## B5 Na3 O8 S1 (P2₁/c)
DFT-r2SCAN results
total magnetic moment per atom: 0.00 μB per atom

## YCoGa₅ intermetallic (P4/mmm)
DFT-r2SCAN results
heat of formation: -0.45 eV/atom

## bcc chromium(1 1 0) slab, slab: large
RPBE results
E_ads(N) from RPBE: -1.57 eV

## potassium magnesium sulfide (K₂MgS₂) (Ibam), gap: HSE06
the Bethe-Salpeter equation (on r²SCAN's bands) results
BSE binding energy of the lowest singlet exciton: 0.584 eV
first bright exciton energy above S_1: 170 meV
energy of the first non-dark singlet exciton relative to the lowest singlet: 170 meV
total oscillator strength per unit volume of the lowest-energy bright exciton: 1.85 per nm³
f_osc (first bright exciton, optimal polarization): 5.5 per nm³
singlet–triplet energy gap ΔE_ST: 129.8 meV

## 15R-zinc sulfide (R3m), antimony-on-sulfur substitution
r²SCAN, against HSE06's band edges results
acceptor ionization energy: 1.61 eV
depth of the defect's deepest level from the nearer band edge: 1.61 eV

## magnesium zinc telluride (MgZn₂Te₃) (Cc)
DFT-r2SCAN results
CB to CB+1 separation ΔE at the CBM k-point: 0.49 eV
minimum VB1–VB2 splitting over states near the VBM: 0.00 eV
smallest principal effective mass of holes: 0.52 m_0
effective hole mass m_h* along the direction of largest mass: 0.73 m_0
splitting between the spin-up and spin-down valence band maxima: 0.00 eV
energy separation to the next band at the valence band maximum: 0.01 eV

## strontium manganese oxide (Sr₇Mn₄O₁₅) (P2₁/c)
r²SCAN+U, for its lowest face results
surface energy γ: 0.99 J m-2
ionisation potential (IP) of the facet: 3.83 eV

## In3AsO7 (Cmcm), (011) surface
r²SCAN+rVV10 results
remark: the crystal distorts in a learned potential
electron affinity at the semilocal level: 5.86 eV
ionisation energy I at the semilocal level: 7.38 eV

## titanium iron silicide (TiFeSi) (Pnma)
DFT-r2SCAN results
average vacancy-set energy: 2.45 eV

## lithium barium tantalum nitride (Li₃Ba₂TaN₄) (C2/c)
DFT-HSE06 results
calculated band gap: 3.41 eV

## scandium metaphosphate (Cc)
DFT-r2SCAN results
total magnetic moment per atom: 0.00 μB per atom

## sodium beryllium antimonide (NaBeSb) (P6₃/mmc), (112̄4) face
DFT-r2SCAN results
surface energy per unit area: 0.61 J m-2

## B1 C1 Fe2 Lu1 (Cmcm)
DFT-r2SCAN results
heat of formation: -0.33 eV/atom

## schafarzikite-type zinc antimonite
a hybrid's calculation of manganese's light (HSE06 ΔSCF on r²SCAN+U's structure, scaled to measurement) results
Mn²⁺ emission energy: 1.606 eV

## HfS2 (R-3m)
r²SCAN+rVV10 results
ρ_calc: 5.47 g/cm3
decomposition energy (negative if stable): 26 meV/atom
atomization energy per atom: 6.06 eV/atom
observed: HfS2 (hexagonal, P-3m1): density = 6.03 g/cm³ (theoretical density)

## ordered Co₃Ge₀.₅Si₀.₅ (P4/mmm), dilute P impurity
DFT-r2SCAN results
ΔV_rel(P): -1.2 Å³